BiIn3O6 (space group R3) by PBEsol (remark: doubtful: it includes the strain energy of another functional's geometry) → energy of formation -1.54 eV/atom
W2IrPt (space group Pmm2) by PBE → energy of formation -0.28 eV/atom
SnHfO4 (space group Cmmm) by MACE-MPA-0+D3(BJ) (machine-learned potential) → energy of formation -2.83 eV/atom
Hf2Ru2AsP (space group P-6) by PBE (remark: doubtful: it includes the strain energy of another functional's geometry) → energy of formation -0.90 eV/atom
Li2BiNbO6 (space group R-3) by LDA → energy of formation -2.24 eV/atom
Au4MnWO6 (space group P-1) by PBE+U → energy of formation -1.14 eV/atom
TaP2VO10 (space group Amm2) by PBEsol → energy of formation -2.15 eV/atom
Ba2HfZrO6 (space group P4/mmm) by PBE (remark: doubtful: it includes the strain energy of another functional's geometry) → energy of formation -3.41 eV/atom
ordered W0.5Mo0.5Se0.5Te1.5 (space group P3m1) by PBE (remark: doubtful: it includes the strain energy of another functional's geometry) → energy of formation -0.26 eV/atom
CuIn4 (space group C2/m) by RPBE (remark: doubtful: it includes the strain energy of another functional's geometry) → energy of formation 0.11 eV/atom
Cs2CrS2 (space group Ibam) by LDA (remark: doubtful: it includes the strain energy of another functional's geometry) → energy of formation -0.88 eV/atom
ZrCr6Ga2Al4 (space group Immm) by PBE → energy of formation -0.14 eV/atom
BaHfNCl (space group R3m) by revTPSS (remark: doubtful: it includes the strain energy of another functional's geometry) → energy of formation -1.29 eV/atom
CsAuAgCl3 (space group Ama2) by PET-MAD-S 1.6 (machine-learned potential) → energy of formation -1.03 eV/atom
K2PbSnO3 (space group C2) by PBE+D3(BJ) (remark: doubtful: it includes the strain energy of another functional's geometry) → energy of formation -1.40 eV/atom
HfMoTiN3 (space group Imm2) by SevenNet-0 (machine-learned potential) → energy of formation -1.27 eV/atom
RuRhAl (space group I4mm) by PBEsol (remark: doubtful: it includes the strain energy of another functional's geometry) → energy of formation -0.37 eV/atom
indium monoselenide (space group P63mc) by PBEsol → energy of formation -0.28 eV/atom; vs experiment: InSe (R3m): formation enthalpy -0.611 eV per atom (at 298 K)
Cs4V2S5 (space group Cm) by r2SCAN (remark: doubtful: it includes the strain energy of another functional's geometry) → energy of formation -1.15 eV/atom
Ga5N2P2As (space group Cm) by MACE-MPA-0 (machine-learned potential) → energy of formation -0.25 eV/atom
Ba2CdGeO5 (space group Pmm2) by PBEsol+D3(BJ) (remark: doubtful: it includes the strain energy of another functional's geometry) → energy of formation -1.95 eV/atom
IrAg3 (space group Pmm2) by PBE → energy of formation 0.32 eV/atom
Nb6AlSb (space group Pm-3) by PBE → energy of formation -0.23 eV/atom
SrCoSO2 (space group P4/mmm) by PBEsol (remark: doubtful: it includes the strain energy of another functional's geometry) → energy of formation -1.22 eV/atom